Computed values

## orthorhombic nickel monogermanide (Pnma), (1 0 0)-oriented surface, 5.3 Å thick
GGA-PBE results
density of electronic states g(E) within roughly 0.2 eV on either side of the Fermi level: 0.624 states/eV per atom

## tungsten(IV) sulfide (WS2) (P63/mmc), 2D slab, 3L
GGA-PBE results
hole effective mass (harmonic mean over directions): 0.662 m_0

## GeSi2N4 (I-42d), neutral Si-on-Ge antisite, 28-atom cell
GGA-PBE results
mean radial shift ⟨Δr⟩ of the defect's first neighbours (negative if inward): -0.094 Å
maximum host-atom displacement Δr_max: 0.095 Å

## Ge3Si3N8 (P31c), antimony substitutional on germanium (Sb_Ge), on 1 of 6 sublattice sites
GGA-PBEsol results
ΔE_sub: 3.80 eV

## rutile GeO2 (P42/mnm), neutral O vacancy, 24-atom cell
WC results
computed largest energy gap near the Fermi level: 1.353 eV
computed HOMO-LUMO energy gap ΔEHL: 1.353 eV
measured: undoped GeO2 (rutile, P42/mnm): band gap = 4.68 eV

## Al3InSc2N6 (P31m)
GGA-PBEsol results
computed Eg^dir: 2.938 eV

## GaIn4Sb5 (Cm)
GGA-PBE results
bulk elastic modulus: 38 GPa

## Mg4Sb2O (I4/mmm), (0 0 1)-oriented surface, 21.6 Å thick
r²SCAN results
remark: doubtful: it includes the strain energy of another functional's geometry
E_surf: 0.50 J m-2

## CsCl-type InPd, (1 1 0)-oriented surface, 11.5 Å thick
GGA-PBEsol results
density of electronic states g(E) within roughly 0.2 eV on either side of the Fermi level: 0.429 states/eV per atom

## 1T-stannic selenide (P-3m1), 2D slab, 4L
DFT-LDA results
EA: 5.62 eV
measured: SnSe2 (P-3m1): electron affinity = 5.18 eV (n-type)

## In3PAs2 (P3m1), (11-20)-oriented surface, 4.3 Å thick
GGA-PBE results
EA: 3.57 eV

## wurtzite lithium chloride, (11-20)-oriented surface, 11.8 Å thick
GGA-PBE results
IP: 7.59 eV

## B2 KCl (Pm-3m)
GGA-PBE results
volume: 28.2 A^3/atom
measured: KCl (Fm-3m): volume = 31.08 Å³/atom (298 K, diffraction)

## AlPd2 (Pnma)
SevenNet-0 (machine-learned potential) results
volume: 14.8 A^3/atom

## GaPt (P213), (0 0 1)-oriented surface, 7.5 Å thick
r²SCAN results
E_vac − EF: 4.70 eV

## AgAl3 (C2/m)
GGA-PBEsol results
lattice parameter along the a axis: 18.52 Å
cell parameter along the b axis: 2.921 Å
lattice parameter c: 4.840 Å
volumetric mass density: 4.822 g/cm^3
mean nearest-neighbour (NN) spacing: 2.750 Å
conventional unit cell angle β: 96.66 deg

## Al4InSb5 (Cm), neutral vacancy on the aluminum sublattice (V_Al) (site 4 of 4), periodic cell with 30 atoms
HSEsol results
remark: doubtful: the step to a band edge, which was taken from another method's bands, may not hold here
computed HOMO-LUMO energy gap ΔEHL: 0.000 eV

## B3 aluminium arsenide, (1 1 0)-oriented surface, 4.0 Å thick
MACE-MPA-0 (machine-learned potential) results
E_surf: 0.63 J m-2

## dinickel silicide (Ni2Si) (Pnma), (0 1 0)-oriented surface, 3.7 Å thick
GGA-PBEsol results
E_surf: 2.23 J m-2

## antimony(III) iodide (SbI3), 2D slab
DFT-LDA results
EA: 3.89 eV

## SiGe3 (P3m1)
GFN1-xTB (tight binding) results
volume: 23.7 A^3/atom

## ThSiS (I4/mmm)
r2SCAN+SOC results
remark: doubtful
density of electronic states g(E) within roughly 0.4 eV on either side of the Fermi level: 0.171 states/eV per atom

## SnGeSi (P3m1), bismuth substitutional on germanium (Bi_Ge) (next to 1 Ge and 3 Sn), on 1 of 8 sublattice sites
r2SCAN+SOC results
remark: doubtful
density of electronic states g(E) within roughly 0.4 eV on either side of the Fermi level: 0.153 states/eV per atom

## ZrTiSi2 (Pmc21), (010) surface, 5.1 Å film
DFT-LDA results
E_vac − EF: 4.15 eV